{"compound": "AgCu2Sn", "space_group": "F-43m", "system": "at 16 GPa", "method": "PET-OMat-S (machine-learned potential)", "volume per atom [A^3/atom]": 14}
{"compound": "Ti2Ni2AlSb", "space_group": "R3m", "method": "PET-OMat-S (machine-learned potential)", "volume per atom [A^3/atom]": 17}
{"compound": "TiTaCoAl3", "space_group": "Amm2", "system": "under biaxial strain of +1.5% in the (010) plane", "method": "PBEsol", "volume per atom [A^3/atom]": 15}
{"compound": "NaLiNb2O6", "space_group": "R3", "system": "at 8 GPa", "method": "PBEsol", "volume per atom [A^3/atom]": 11}
{"compound": "ScGa3Al2N6", "space_group": "P3m1", "method": "PET-OMat-S (machine-learned potential)", "volume per atom [A^3/atom]": 12}
{"compound": "rock-salt yttrium monoarsenide", "space_group": "Fm-3m", "method": "AM05", "volume per atom [A^3/atom]": 24, "experiment": "volume = 24.21 Å³/atom (diffraction)"}
{"compound": "KNiPS4", "space_group": "P42/mnm", "system": "+1% biaxial strain in the (001) plane", "method": "PBEsol", "volume per atom [A^3/atom]": 26}
{"compound": "YPbPS", "space_group": "P4/mmm", "method": "PW91", "volume per atom [A^3/atom]": 25}
{"compound": "MnMoCN", "space_group": "P-6m2", "method": "PBEsol", "volume per atom [A^3/atom]": 9}
{"compound": "ideal β-cristobalite germanium(IV) oxide", "method": "PBE", "volume per atom [A^3/atom]": 21, "experiment": "GeO2 (P42/mnm): volume = 9.23 Å³/atom (diffraction)"}
{"compound": "CoRuAl2", "space_group": "P4/mmm", "system": "[001] axis strained uniaxially by +1.5%", "method": "PBE", "volume per atom [A^3/atom]": 13}
{"compound": "TaNi3Cu3Ga", "space_group": "Pmmm", "method": "PBEsol", "volume per atom [A^3/atom]": 12}
{"compound": "ordered Mg0.5Hg0.5F2", "space_group": "Cmmm", "system": "under biaxial strain of +1.6% in the (100) plane", "method": "LDA", "volume per atom [A^3/atom]": 13}
{"compound": "KLiBi2O6", "space_group": "R32", "system": "P = 6 GPa", "method": "PBEsol", "volume per atom [A^3/atom]": 13}
{"compound": "HgCd3S3Se", "space_group": "P3m1", "method": "PBEsol", "volume per atom [A^3/atom]": 26}
{"compound": "Ti2CSn MAX phase", "space_group": "P6_3/mmc", "method": "PBE", "volume per atom [A^3/atom]": 15}
{"compound": "Hf2ZrTiN4", "space_group": "Cm", "system": "under biaxial strain of -3% in the (001) plane", "method": "PET-MAD-S 1.6 (machine-learned potential)", "volume per atom [A^3/atom]": 11}
{"compound": "Ba2SrTi3O9", "space_group": "Pmm2", "system": "[010] axis strained uniaxially by +2%", "method": "rigid-ion Morse (force field)", "remark": "doubtful", "volume per atom [A^3/atom]": 13}
{"compound": "TiAl", "space_group": "P-6m2", "system": "+1.6% biaxial strain in the (11-20) plane", "method": "PBE", "volume per atom [A^3/atom]": 17}
{"compound": "cubic lead(II) zirconate", "method": "MACE-MPA-0 (machine-learned potential)", "volume per atom [A^3/atom]": 15, "experiment": "PbZrO3 (Pbam): volume = 14.27 Å³/atom (100 K, diffraction)"}
{"compound": "La3Rh2", "space_group": "R-3", "method": "r²SCAN", "volume per atom [A^3/atom]": 26}
{"compound": "B6N5Sb", "space_group": "R32", "method": "GFN1-xTB (tight binding)", "volume per atom [A^3/atom]": 11}
{"compound": "InGaSbAs", "space_group": "R3m", "method": "MACE-MPA-0 (machine-learned potential)", "volume per atom [A^3/atom]": 30}
{"compound": "ordered Ta0.5Nb0.5P", "space_group": "Imm2", "system": "under biaxial strain of -1% in the (010) plane", "method": "LDA", "volume per atom [A^3/atom]": 15}